{"formula": "VScMg2O6", "sg": "R3", "xc": "DFT (PBEsol)", "Voigt–Reuss–Hill shear modulus [GPa]": 74.64, "Hill Young's modulus EH [GPa]": 191.8, "C11 [GPa]": 292.9, "C12 [GPa]": 129.9, "C13 [GPa]": 74.36}
{"formula": "MnNa2TeO6", "sg": "R3", "case": "↑↓↑↓ spin stacking of (0001) planes", "xc": "DFT (PBEsol)", "maximum spin magnetic moment on a single atom [μB]": 2.670, "energy referenced to the solution from a ferromagnetic initial guess [meV per Mn atom]": 0.20}
{"formula": "PtHfGe", "sg": "Pnma", "xc": "DFT (PBEsol)", "volume per atom [Å³ per atom]": 16.5}
{"formula": "SnNiCu2", "sg": "P4/mmm", "observed": "SnNiCu2 (Fm-3m): volume 13.26 Å³/atom (diffraction)", "xc": "WC", "volume per atom [Å³ per atom]": 13.3}
{"formula": "Al3PtRu2", "sg": "P4/mmm", "xc": "hybrid DFT (HSE06)", "formation energy per atom [eV atom⁻¹]": -1.06}
{"formula": "Al5Ni2Co2Ru", "sg": "R3m", "xc": "PET-OMat-S (machine-learned potential)", "formation energy per atom [eV atom⁻¹]": -0.62}
{"formula": "PbCoRhTi", "sg": "F-43m", "xc": "DFT (PBEsol)", "remark": "not the ground state", "net magnetic moment μ [Bohr magnetons per atom]": 0.44}
{"formula": "Al4Pt3CoNb4", "sg": "Pm", "case": "-1.6% uniaxial deformation along [010]", "xc": "DFT (PBEsol)", "calculated bandgap energy [eV]": 0.00}
{"formula": "TiAl2", "sg": "I41/amd", "case": "-1.6% biaxial strain in the (100) plane", "xc": "DFT (r2SCAN)", "N(E) within ~0.4 eV of EF [states/eV per atom]": 0.406, "E_strained − E_unstrained [meV per atom]": 6.619, "mean biaxial stress (tension positive) [GPa]": -4.140}
{"formula": "PtFe2", "sg": "C2/m", "case": "at 6 GPa", "xc": "DFT (r2SCAN)", "calculated bandgap energy [eV]": 0.00}
{"formula": "Sn2Co4Fe3", "sg": "P-3m1", "xc": "PET-OMat-S (machine-learned potential)", "volume per atom [Å³ per atom]": 13.2}
{"formula": "La2UO6", "sg": "P-3m1", "xc": "DFT (r2SCAN)", "remark": "without LO-TO splitting", "top zone-centre optical mode [cm⁻¹]": 674}
{"formula": "Zn6S3Se2Te", "sg": "R3m", "xc": "DFT (PBEsol)", "remark": "doubtful: the gap is so narrow that the bands may be inverted", "effective mass of electrons [m_0]": 0.11}
{"formula": "PICl6", "sg": "P-42_1m", "xc": "SevenNet-l3i5+D3(BJ) (machine-learned potential)", "formation energy per atom [eV atom⁻¹]": -0.69}
{"formula": "NiPt4RuSi4", "sg": "Amm2", "xc": "hybrid DFT (HSE06)", "N(E) within ~0.2 eV of EF [states/eV per atom]": 0.337}
{"formula": "CsAsCl6", "sg": "F-43m", "xc": "PET-OMat-S (machine-learned potential)", "Voigt–Reuss–Hill shear modulus [GPa]": 1.39, "Hill Young's modulus EH [GPa]": 3.79, "C11 [GPa]": 5.47, "C12 [GPa]": 4.07, "C44 [GPa]": 2.21, "ν_VRH": 0.361}
{"formula": "CdCa2O3", "sg": "P-3m1", "case": "lattice parameters set to Ca2MgO3 values", "xc": "WC", "calculated bandgap energy [eV]": 2.86}
{"formula": "SeO2Cl2", "sg": "Fdd2", "case": "at 8 GPa", "xc": "MACE-MPA-0+D3(BJ) (machine-learned potential)", "volume per atom [Å³ per atom]": 17.4}
{"formula": "Zn4Pt5Co", "sg": "P4/mmm", "case": "+1% biaxial (001) strain at constant perpendicular cell length", "xc": "DFT (r2SCAN)", "N(E) within ~0.2 eV of EF [states/eV per atom]": 0.329, "near-EF spin polarization [%]": -31.01, "maximum spin magnetic moment on a single atom [μB]": 2.260, "E_strained − E_unstrained [meV per atom]": 3.854, "mean biaxial stress (tension positive) [GPa]": 4.292}
{"formula": "Ga2Mn2Se5", "sg": "P-3m1", "xc": "r2SCAN+rVV10", "remark": "not the ground state", "formation energy per atom [eV atom⁻¹]": -0.79}
{"formula": "AlCuV", "sg": "P4/nmm", "case": "-1.5% equibiaxial strain in (100)", "xc": "DFT (r2SCAN)", "unit-cell parameter c [Å]": 8.309, "mass density [g/cm^3]": 5.999, "avg. NN distance rNN [Å]": 2.500, "min. Al–1NN distance [Å]": 2.531, "longest Al bond length in the first coordination shell [Å]": 3.119, "out-of-plane strain normal to (100) [%]": 1.678}
{"formula": "Au2SnH8", "sg": "P-1", "case": "+1.6% uniaxial deformation along [100]", "xc": "r2SCAN-L", "remark": "doubtful: the average over energy may be far from the value at the Fermi level itself, and can even change the other way", "N(E) within ~0.4 eV of EF [states/eV per atom]": 0.036}
{"formula": "PtMn3", "sg": "Pm-3n", "observed": "PtMn3 (Pm-3m): volume 14.08 Å³/atom (diffraction)", "xc": "DFT (PBEsol)", "remark": "not the ground state", "volume per atom [Å³ per atom]": 11.7}
{"formula": "SbF4", "sg": "P1", "xc": "r2SCAN+D3(BJ)", "effective mass of electrons [m_0]": 0.94}